Computed values

Compound & Space group & System & Theory & Remark & Result & measured \\
\hline
Sr2TeBr2 & P-3m1 & - & HSE12 & - & theoretical Eg (direct) 4.288 eV & - \\
InAl3AsSb3 & Cm & - & HSE06 & - & theoretical Eg (direct) 0.987 eV; harmonic average of the effective mass of holes over crystal directions 0.183 m₀ & - \\
InCa3N3(001) surface & Cmcm, no. 63 & 7.5-Å-thick slab & HISS & - & theoretical Eg (direct) 1.554 eV & - \\
boron monoselenide (BSe) & Fmm2, no. 42 & two-dimensional crystal, 1-layer-thick film & GW (G₀W₀@r2SCAN) & - & theoretical Eg (direct) 5.218 eV & - \\
ordered Mg0.4Cd0.6S0.6Te0.4(11-20) surface & R3m, no. 160 & 4.3-Å-thick slab & HSE06 & - & theoretical Eg (direct) 3.332 eV & - \\
strontium trisulfide (SrS3) & Aea2, no. 41 & (010)-oriented surface, 12.1-Å-thick slab & HISS & - & theoretical Eg (direct) 2.710 eV & - \\
LaO3 & Cmcm, no. 63 & - & HSE06 & doubtful & theoretical Eg (direct) 0.547 eV & - \\
Ga5P2As2Sb & C2 & (100) surface, 8.9 Å film & HSE06 & - & theoretical Eg (direct) 1.456 eV & - \\
Li2KAsBr6(11-20) surface & R-3, no. 148 & 6.7-Å-thick slab & HSE06 & - & theoretical Eg (direct) 3.819 eV & - \\
CdKAs(100) surface & P4/nmm, no. 129 & 9.0-Å-thick slab & r2SCAN & - & theoretical Eg (direct) 0.656 eV & - \\
ordered Sn0.4Ge0.6S0.4Se0.6(010) surface & Cm, no. 8 & 4.0-Å-thick slab & HSEsol & - & theoretical Eg (direct) 1.662 eV & - \\
In4P3As & R3m & - & PBEsol+D3(BJ) & - & theoretical Eg (direct) 0.275 eV & - \\
germanium ditelluride (GeTe2) & I-42d, no. 122 & (110)-oriented surface, 10.3-Å-thick slab & HSE12 & - & theoretical Eg (direct) 1.170 eV & - \\
GaSe2 & P-1, no. 2 & two-dimensional crystal, 1-layer-thick film & LDA & - & theoretical Eg (direct) 0.524 eV & - \\
TlZnCl3 & C2/m & (001) surface, 14.6 Å film & HSE12 & doubtful: the cell may not be fully relaxed & theoretical Eg (direct) 5.620 eV & - \\
HfAg2Cl6 & P-31m, no. 162 & two-dimensional crystal, 2-layer & HSE06+D3 & - & theoretical Eg (direct) 4.218 eV & - \\
ordered Si0.5Sn0.5(001) surface & Fmmm, no. 69 & H-terminated 5.5 Å slab & HSE06 & - & theoretical Eg (direct) 1.422 eV & - \\
Zn2Pd3O8(110) surface & C2/m, no. 12 & 10.0-Å-thick slab & HISS & - & theoretical Eg (direct) 2.564 eV & - \\
dipotassium pentaselenide (K2Se5) & C2/m, no. 12 & (110)-oriented surface, 12.3-Å-thick slab & HSE12s & - & theoretical Eg (direct) 2.136 eV & - \\
HgAg2SI2(100) surface & Cmc2_1, no. 36 & 6.8-Å-thick slab & HSE06 & - & theoretical Eg (direct) 2.588 eV & - \\
thallium(III) oxychloride (TlOCl) & Pmmn, no. 59 & two-dimensional crystal, 1-layer-thick film & HSE06+D3 & - & theoretical Eg (direct) 2.658 eV & - \\
LiAlSi2O6 & C2/c & - & PBEsol & - & theoretical Eg (direct) 5.578 eV & - \\
barium divanadate (Ba2V2O7) & C2/m, no. 12 & (110)-oriented surface, 18.5-Å-thick slab & r2SCAN & - & theoretical Eg (direct) 3.713 eV & bulk Ba2V2O7 (P-1): band gap 3.09 eV (powder, UV-visible absorption edge) \\
ZrPtSSe3 & Cm & - & r2SCAN+D3(BJ) & - & theoretical Eg (direct) 0.813 eV & - \\
Al2GaAsSb2(100) surface & I-4m2, no. 119 & 4.2-Å-thick slab & HISS & - & theoretical Eg (direct) 2.133 eV & - \\
Hf2STe3 & C2/m & sheet, 3 layers & HSE12 & doubtful & theoretical Eg (direct) 0.322 eV & - \\
TiZr2Se6 & P-31m, no. 162 & two-dimensional crystal, 2-layer & HSE06+D3 & - & theoretical Eg (direct) 1.358 eV & - \\
ordered MoSe1.8Te0.2 & Cm, no. 8 & two-dimensional crystal, 1-layer-thick film & LDA & - & theoretical Eg (direct) 1.440 eV & MoSe1.8Te0.2 (alloy, P63/mmc): optical gap 1.49 eV (1 layer, photoluminescence peak) \\
InCdTlBr6(11-20) surface & P312, no. 149 & 14.0-Å-thick slab & HSE06 & - & theoretical Eg (direct) 3.879 eV & - \\
ZnHgCdSe3 & Cm, no. 8 & - & HISS & - & theoretical Eg (direct) 1.431 eV & - \\
ordered Hg0.4Zn0.6S0.8Se0.2(100) surface & I-4m2, no. 119 & 7.9-Å-thick slab & HISS+SOC & - & theoretical Eg (direct) 2.561 eV & - \\
potassium monouranate (K2UO4) & I4/mmm, no. 139 & (001)-oriented surface, 6.6-Å-thick slab & HSE12 & - & theoretical Eg (direct) 4.588 eV & - \\